Calculated properties

## wurtzite GaSb, -1.2% [11-20] uniaxial strain
SevenNet-l3i5 (machine-learned potential) results
cell volume per atom: 30 Å3/atom

## tetragonal Ruddlesden-Popper Sr₃Hf₂O₇, under biaxial strain of -1.6% in the (001) plane
MACE-MPA-0+D3(BJ) (machine-learned potential) results
cell volume per atom: 14 Å3/atom

## tetragonal Li₄Mn₄PAs₃ [P4mm]
PBEsol results
cell volume per atom: 15 Å3/atom

## orthorhombic HfZrMo₂O₈ [Pmmm]
PBEsol results
cell volume per atom: 10 Å3/atom

## tetragonal CrMoO₆ [P4/mmm]
PBE results
cell volume per atom: 13 Å3/atom

## cubic ZrCo₂ [Fd-3m]
PBEsol results
cell volume per atom: 13 Å3/atom
experiment: volume = 13.89 Å³/atom (diffraction)

## trigonal AsAlN₂ [P3m1]
AM05 results
cell volume per atom: 14 Å3/atom

## monoclinic Si₂CGe [Cm], under biaxial strain of -1.2% in the (010) plane
PBEsol results
cell volume per atom: 15 Å3/atom

## trigonal ordered Mg₀.₅Zn₀.₅O [P3m1], P3m1-ordered, unlike-pair fraction 33%
MACE-MPA-0+D3(BJ) (machine-learned potential) results
cell volume per atom: 12 Å3/atom

## rhombohedral Mg₂PBr [R3m]
r²SCAN+rVV10 results
cell volume per atom: 27 Å3/atom

## Cs2PbSnBr6 [Fm-3m], +1.6% uniaxial strain along [001]
r2SCAN results
cell volume per atom: 41 Å3/atom

## orthorhombic CaCo₂O₄ [Pnma]
r2SCAN results
cell volume per atom: 9 Å3/atom